Calculated properties

compound, symmetry, case, experimental value, method, remark, result
hexagonal manganese thallium phosphide (Mn2TlP3), "P-6m2, no. 187", pressurized to 9 GPa, -, PET-OMat-S (machine-learned potential), -, volume 14.9 Å³/atom
tetragonal molybdenum rhenium sulfide (MoReS6), "P4/m, no. 83", pressurized to 2 GPa, -, PBEsol, -, cell length a 5.922 Å; c-axis length 4.542 Å; ρ 4.947 g cm⁻³; average nearest-neighbor distance 2.184 Å; shortest Mo nearest-neighbour distance 2.271 Å; maximum first-shell Mo–neighbour separation r_max 2.339 Å
PbSiO3, Pm-3m, +2.25% shear strain between [001] and [110], -, HSE06, -, calculated lowest direct bandgap 4.284 eV
tetragonal gallium aluminum arsenide (GaAl2As3), "I-4m2, no. 119", -, -, HSE06@PBE, -, calculated lowest direct bandgap 2.016 eV
monoclinic lanthanum palladium zinc oxide (La4PdZnO8), "C2/m, no. 12", -, -, HSE06, -, calculated lowest direct bandgap 2.986 eV
ScZn3, P63/mmc, -, -, PBEsol, -, DOS within ~0.2 eV of EF 0.501 states/eV per atom
cubic indium monosulfide, "Fm-3m, no. 225", -, -, PBEsol, -, DOS within ~0.2 eV of EF 0.487 states/eV per atom; Fermi velocity averaged over the Fermi surface 7.900 10⁵ m/s; relative energy vs. the Pnnm polymorph 65.47 meV atom⁻¹
rhombohedral cobalt aluminide, "R-3m, no. 166", FM state, "CoAl (B2, Pm-3m): density = 6.14 g/cm³ (from lattice parameters)", PBE, -, cell length a 2.713 Å; c-axis length 11.63 Å; ρ 5.773 g cm⁻³; average nearest-neighbor distance 2.492 Å
cubic Mn-Fe-Co-Sn compound MnFeCoSn, "F-43m, no. 216", -, -, PET-OMat-S (machine-learned potential), -, volume 13.2 Å³/atom
α-quartz germanium dioxide, -, -, volume = 13.53 Å³/atom (diffraction), PBEsol, -, volume 13.6 Å³/atom
beta-quartz silica, -, "(11-20) biaxial strain, ε = +3%", unstrained SiO2 (P6222): volume = 13.23 Å³/atom (diffraction), non-SCC DFTB (tight binding), -, volume 13.4 Å³/atom
hexagonal tantalum niobium nitride (TaNb3N4), "P-6m2, no. 187", under uniaxial strain of +0.75% in the [0001] direction, -, PBEsol, -, mean transverse strain ε_trans -0.135 %
3R-niobium disulfide, -, -, -, rev-vdW-DF2, -, N(EF) 0.910 states/eV per atom; Fermi velocity averaged over the Fermi surface 2.585 10⁵ m/s
cubic Au-In-Al compound AuInAl, "F-43m, no. 216", -, -, SevenNet-0 (machine-learned potential), -, formation enthalpy -0.29 eV per atom
B3PAsSb, Cm, -, -, PET-OMat-S (machine-learned potential), -, formation enthalpy 0.04 eV per atom
CdGeN2, P3m1, -, -, PBEsol, without LO-TO splitting, top zone-centre optical mode 819 cm⁻¹
tetragonal lead tin sulfide (PbSn4S5), "I4/mmm, no. 139", under uniaxial strain of +1% in the [110] direction, -, MACE-MPA-0 (machine-learned potential), -, energy difference ΔE with respect to the unstrained lattice 0.831 meV atom⁻¹; axial stress under uniaxial loading (tensile positive) 1.032 GPa
trigonal C5Si, "P-3m1, no. 164", -, -, PET-MAD-S 1.6 (machine-learned potential), -, volume 7.2 Å³/atom
hexagonal molybdenum phosphide, -, -, "band gap = 0 eV (a metal, no gap)", BLYP, -, calculated band gap 0.00 eV
fluorite-type purple plague, -, under uniaxial strain of +0.8% in the [001] direction, -, PBE, -, DOS within ~0.2 eV of EF 0.307 states/eV per atom; Fermi velocity averaged over the Fermi surface 10.84 10⁵ m/s; energy difference ΔE with respect to the unstrained lattice 0.202 meV atom⁻¹; axial stress under uniaxial loading (tensile positive) 0.466 GPa
rutile-type ZrO2, P42/mnm, -, "ZrO2 (P21/c): volume = 11.73 Å³/atom (298 K, diffraction)", rSCAN, -, volume 12.8 Å³/atom
hexagonal titanium dioxide, "P6222, no. 180", -, "TiO2 (anatase, I41/amd): smallest direct gap = 3.5 eV", mBJ, -, calculated lowest direct bandgap 4.269 eV
wurtzite AlP, P63mc, -1% biaxial strain in the (0001) plane, -, MACE-MPA-0 (machine-learned potential), -, volume 20.5 Å³/atom
perovskite mercury titanate, "R-3c, no. 167", under uniaxial strain of +2% in the [1-100] direction, -, PET-MAD-S 1.6 (machine-learned potential), -, energy difference ΔE with respect to the unstrained lattice 3.251 meV atom⁻¹; axial stress under uniaxial loading (tensile positive) 4.564 GPa